Simulation summary

[vdW-DF-cx] tin cadmium sulfide (SnCdS₂), 2D sheet, lattice fixed to that of SnCdSe₂ (remark: doubtful): ionization energy = 5.88 eV
[PBE+D3(BJ)] Te (#12): mass density = 6.758 g/cm^3, mean distance to the closest neighbouring atom = 3.129 Å, unit-cell parameter c = 5.529 Å, lattice parameter β (conventional cell) = 90.28 degrees, minimum pair distance r_min around Te sites = 3.129 Å [experimental value: Te (A8, P3121): density = 6.2 g/cm³ (293 K)]
[PBE] GeO₂ (#141): structural energy difference relative to the P3221 form = 65.92 meV/atom
[PBE] Zn4TeSe3 (P-43m), at 8 GPa: computed band gap = 1.28 eV
[PBE] CdGaS₂Cl (#10): conduction-band effective mass = 0.22 mₑ
[PBE] Ti4ZnGeC2 (P-6m2), +2% biaxial strain in the (10-10) plane: unit-cell parameter c = 13.62 Å, mass density = 5.210 g/cm^3, mean distance to the closest neighbouring atom = 2.296 Å, shortest bond length from C to its first coordination sphere = 2.100 Å, longest C–X distance (X = first-shell neighbor) = 2.141 Å, strain component in the direction normal to (10-10) = -0.930 %
[PBE] WSeTe, 2D sheet: a-axis lattice constant = 3.437 Å, mean distance to the closest neighbouring atom = 2.619 Å, geometric thickness (center to center of the outermost atoms) = 3.496 Å, shortest bond length from W to its first coordination sphere = 2.564 Å, longest W–X distance (X = first-shell neighbor) = 2.729 Å
[PBE] HfWC (P3m1): electronic density of states near the Fermi level (within about 0.2 eV) = 0.327 states/eV per atom, mean Fermi velocity ⟨v_F⟩ = 2.221 10⁵ m/s
[r²SCAN] hexagonal La2O2S (P-3m1): mean atomic volume = 19.8 Å³ per atom [experimental value: volume = 19.70 Å³/atom (diffraction)]
[PBEsol] Ti₇CN₆ (#166), -2.4% [1-100] uniaxial strain: electronic density of states near the Fermi level (within about 0.4 eV) = 0.370 states/eV per atom, strain energy per atom = 8.335 meV/atom, longitudinal stress in uniaxial tension (+) or compression (−) = -11.84 GPa
[PBEsol] NaPSeTe (R3m): lowest ω_opt(Γ) (< 0 if imaginary) = 93.43 cm^-1, average ε_∞ = 19.62, static refractive index n(0) averaged over directions = 4.430
[r²SCAN] Ga3Li (Pm-3m): lowest ω_opt(Γ) (< 0 if imaginary) = 96.49 cm^-1
[HSEsol] CsCl-type KI: computed band gap = 4.09 eV [experimental value: KI (rocksalt, Fm-3m): band gap = 6.3 eV (80 K, direct, Γ15(3/2)-Γ1 interband threshold, optical absorption)]
[r²SCAN] niobium arsenide (NbAs) (#194): electronic density of states near the Fermi level (within about 0.2 eV) = 0.408 states/eV per atom, mean Fermi velocity ⟨v_F⟩ = 3.166 10⁵ m/s, structural energy difference relative to the I41md form = 73.64 meV/atom
[AM05] silver antimonide (Ag₃Sb) (#187), (0001) biaxial strain, ε = +2% (remark: doubtful): electronic density of states near the Fermi level (within about 0.2 eV) = 0.367 states/eV per atom, mean Fermi velocity ⟨v_F⟩ = 9.268 10⁵ m/s
[PBE+D3(BJ)] In₃GaTeSe₃ (#6), -2.25% (001) biaxial strain, out-of-plane dimension fixed: hole eff. mass (directional harmonic avg.) = 0.152 mₑ, strain energy per atom = 8.449 meV/atom, mean in-plane stress (negative in compression) = -2.101 GPa